zincblende CdS (space group F-43m), uniaxial strain ∥ [110]: +2% by r2SCAN → effective mass of electrons 0.15 m0 [measured: unstrained CdS (wurtzite, P63mc): electron mass = 0.208 m_e]
wolframite-type MgWO4, uniaxial strain ∥ [010]: -0.5% by SCAN → effective mass of electrons 2.32 m0
orthorhombic BaGa2Se4 (space group Cccm) by vdW-DF2 → effective mass of electrons 0.39 m0
hexagonal diamond Si (space group P63/mmc) by r2SCAN → effective mass of electrons 0.27 m0 [measured: Si (Fd-3m): electron mass = 0.26 mₑ (a conductivity mass)]
Ca3WO6 (space group P21/c) by r2SCAN → effective mass of electrons 1.17 m0
tetragonal Pb2Lu2O5 (space group P4/mmm) by mBJ → effective mass of electrons 0.36 m0
CsRbLi2Br4 (space group Imm2) by r2SCAN → effective mass of electrons 0.39 m0
orthorhombic Cs2AuBi (space group Cmcm) by HSE06 → effective mass of electrons 0.21 m0
stannite Cu2CdSiTe4, +2.4% biaxial strain parallel to (110) by r2SCAN → effective mass of electrons 0.20 m0
monoclinic SnGeSSe (space group Pm), +1.5% shear, axes [100] and [001] by rev-vdW-DF2 → effective mass of electrons 0.25 m0
trigonal SrInAlF6 (space group P312) by PBEsol → effective mass of electrons 0.89 m0
rhombohedral MgCN2 (space group R-3m), ε = -3% along [0001], all other strain components zero by r2SCAN+rVV10 → effective mass of electrons 0.97 m0
monoclinic HgMoO4 (space group P2/c) by PBEsol → effective mass of electrons 0.89 m0
cubic SnS2 (space group Fd-3m), +1.2% shear, axes [001] and [110] by PBEsol → effective mass of electrons 0.40 m0
Ga2AlB2P5 (space group R3m) by PBEsol → effective mass of electrons 0.42 m0
rhombohedral BiAsS3 (space group R3m) by LDA → effective mass of electrons 0.41 m0
cubic PbCa3O4 (space group Pm-3m) by WC → effective mass of electrons 0.72 m0
tetragonal TlAlPo2 (space group I4/mcm) by r2SCAN → effective mass of electrons 0.32 m0
rhombohedral Ba2ScBiO6 (space group R-3) by WC (remark: doubtful) → effective mass of electrons 0.53 m0
MgC2 (space group P42/mnm), +1.5% biaxial strain in the (110) plane by mTASK → effective mass of electrons 0.42 m0
rhombohedral CaMgC2N4 (space group R-3m) by mBEEF → effective mass of electrons 0.85 m0
C7H3IN4 (space group P21), at 4.5 GPa by r2SCAN+D3(BJ) (remark: doubtful) → effective mass of electrons 3.05 m0
trigonal Sn3Br2I4 (space group P-3m1) by r2SCAN+rVV10 → effective mass of electrons 0.41 m0
Ca2Zn3S3Te2 (space group R3m) by r2SCAN → effective mass of electrons 0.25 m0
cubic K4Ta3NbO12 (space group Im-3m) by PBEsol → effective mass of electrons 0.39 m0
Ca2BiPO6 (space group Cmc21) by HSE06 → effective mass of electrons 0.92 m0
monoclinic C6H6BFO2 (space group P21/c), +1% biaxial strain parallel to (010) by r2SCAN → effective mass of electrons 3.04 m0
LiLuS2 (space group R-3m) by r2SCAN → effective mass of electrons 0.44 m0
monoclinic C2H8IN (space group C2/m) by optB88-vdW → effective mass of electrons 0.86 m0
monoclinic LiTlO (space group C2/m) by LDA → effective mass of electrons 0.35 m0
tetragonal Sr2TeSe2 (space group I4/mmm), under 3 GPa by HSE06 → effective mass of electrons 0.32 m0
rhombohedral LiCdSeH (space group R-3m) by PBEsol → effective mass of electrons 0.19 m0